Calculated properties

Crystal & Space group & System & experiment & Method & Result \\
\hline
MgReS4 & No. 10 & - & - & DFT (PBEsol) & E_f -0.55 eV atom⁻¹ \\
ZrNbTi2Si4 & Pmm2 & - & - & WC & electronic DOS in a window of about ±0.2 eV centered on the Fermi energy 0.553 states/eV per atom \\
Pb2Sn2I7Br & - & ultrathin sheet, +4% in-plane biaxial strain & - & PET-OMat-S (machine-learned potential) & E(ε) − E(0) 10.63 meV/atom; mean in-plane stress (σ_xx + σ_yy)/2 (negative in compression) 0.645 N/m \\
LuBa2Cu3O6 & No. 123 & +2.4% uniaxial strain parallel to [001] & unstrained LuBa2Cu3O6 (P4/mmm): volume = 14.55 Å³/atom (diffraction) & DFT (r2SCAN) & mean atomic volume 14.8 Å^3/atom \\